L10 VRh, uniaxially strained by -1% along [100]
functional: DFT-LDA
near-Fermi-level density of states (DOS, window half-width ≈ 0.2 eV): 1.057 states/eV per atom
Fermi velocity averaged over the Fermi surface: 4.612 10⁵ m/s
strain energy per atom: 1.473 meV/atom
stress along the uniaxial loading direction (positive for tension): -3.927 GPa

TaRuFeIn in F4̄3m, no. 216
functional: HSE12s
incompressibility: 226 GPa

BaPtTeS₆ in P3̄1c, no. 163
functional: PET-OMat-S (machine-learned potential)
incompressibility: 43 GPa

Cu₄SnGeTe₆ in Cm, no. 8
functional: r2SCAN meta-GGA
near-Fermi-level density of states (DOS, window half-width ≈ 0.4 eV): 0.186 states/eV per atom

NbIrGe in P4̄2m, no. 111
functional: HSE06 hybrid DFT
mean atomic volume: 18.1 Å^3/atom
experiment: NbIrGe (Pnma): volume 15.52 Å³/atom (diffraction)

SiN2 in Pa-3, -1.2% biaxial strain in the (001) plane
functional: DD-PBE0
calculated Eg: 7.11 eV

BaMgCu in P4/nmm, +2% biaxial strain in the (001) plane
functional: HSE12s
near-Fermi-level density of states (DOS, window half-width ≈ 0.2 eV): 0.693 states/eV per atom

C₄H₅BrN₂O in P1̄, no. 2, at 2 GPa
functional: HSE06+D3(BJ)
calculated minimum direct band gap: 4.779 eV